First-principles data

* Pt3 Sn1 Y3 [Cmcm]: DFT (r2SCAN) (remark: doubtful: it relaxed to a cell whose proportions differ from the given one's by over 8%) mean atomic volume 22.5 Å3/atom
* La4 O12 Ti3 [R-3], -2% biaxial strain in the (11-20) plane: DFT (r2SCAN) mean atomic volume 12.0 Å3/atom [expt.: unstrained La4 O12 Ti3 (R-3): volume = 12.33 Å³/atom (diffraction)]